DFT results

Q: What does r2SCAN meta-GGA give for Y₄Hf₃Zr₃O₁₈ (Cm) (at 5 GPa) (remark: doubtful)?
A: The mean electron effective mass is 0.95 electron masses.

Q: What does HISS give for PtSe (R-3m)?
A: The computed band gap is 0.0 eV.

Q: What does HSEsol give for Al₄As₃Sb (R3m) (+1% strain applied along the [0001] axis)?
A: The computed smallest direct gap is 1.367 eV and the hole mass (harmonic mean over directions) is 0.267 m_e.

Q: What does MACE-MPA-0 (machine-learned potential) give for NiTaF₆ (I4/mmm)?
A: The volume is 16 Å³ per atom.

Task: estimate the DFT (PBEsol) result for BaZnSi (P63/mmc) (-1.2% biaxial strain in the (10-10) plane).
Answer: density of states within about 0.2 eV of the Fermi level 0.333 states/eV per atom, energy relative to the unstrained cell 2.454 meV/atom and mean in-plane stress, positive in tension -1.240 GPa

Q: What does r2SCAN meta-GGA give for ScV₂Si₄ (I4/mmm) (at 8 GPa)?
A: The density of states within about 0.2 eV of the Fermi level is 0.587 states/eV per atom.

Task: estimate the revM06 result for MgCd₃Zn₂S₆ (P3m1) (-2% (11-20) biaxial strain).
Answer: computed smallest direct gap 3.964 eV

Task: estimate the r²SCAN+rVV10 result for 1T-tin(IV) selenide.
Answer: volume 26 Å³ per atom
In the lab, it shows a volume of 25.64 Å³/atom (diffraction).

Q: What does r²SCAN+D4 give for C₉H₃Br₂NO₂S (C2/c)?
A: The formation energy is -0.1 eV per atom.

Q: What does r2SCAN meta-GGA give for Ni₃Au₂AgSb₂ (Amm2)?
A: The density is 11.29 g/cm³, the mean distance to the nearest neighbour is 2.614 Å, the lattice constant a is 4.038 Å, the lattice constant b is 6.620 Å, the lattice constant c is 10.14 Å and the mean distance from the Sb site to its 12 nearest neighbours is 2.912 Å.

Q: What does mBEEF give for TaAl₂ (P6₄22)?
A: The density of states within about 0.2 eV of the Fermi level is 0.686 states/eV per atom.

Q: What does WC give for Mo₂CrN (P6₃/mmc)?
A: The density of states within about 0.2 eV of the Fermi level is 1.106 states/eV per atom and the spin polarisation near the Fermi level is -10.16 %.